We ran MS2 on hexagonal La₂ScAlO₆ (P6̄m2) and found that its directional harmonic mean hole mass ⟨1/mh*⟩⁻¹ is 1.522 mₑ. When orthorhombic Na₂Bi₂O₂SSe (Cmm2) (ordered P4mm structure) is calculated with r2SCAN meta-GGA, the mean atomic volume is 19 Å^3/atom. We ran r2SCAN+rVV10 on trigonal GeSn₃S₇Te (P3m1) and found that its mean atomic volume is 23 Å^3/atom. We ran MS-B86bl on monoclinic TiVPtTe₆ (Cm) and found that its net magnetic moment μ is 0.2 μ_B/atom. We ran r2SCAN+D3(BJ) on cubic Sr₂MoCdO₆ (Fm3̄m) and found that its mean atomic volume is 14 Å^3/atom. When rhombohedral Ag₂SnWO₆ (R3) is calculated with DFT (PBEsol), the formation energy from the elements is -1.3 eV per atom. We ran r2SCAN+D4 on monoclinic C₆Cl₂N₂S₄ (P2₁/c) (at 4 GPa) and found that its mean atomic volume is 14 Å^3/atom. Experimentally, C6Cl2N2S4 (P21/c) at ambient pressure has a volume of 16.90 Å³/atom (293 K, diffraction). When KBiSTe (R3m) is calculated with optPBE-vdW, the minimum optical phonon frequency ω_min at the Γ point (imaginary modes negative) is 59.49 1/cm.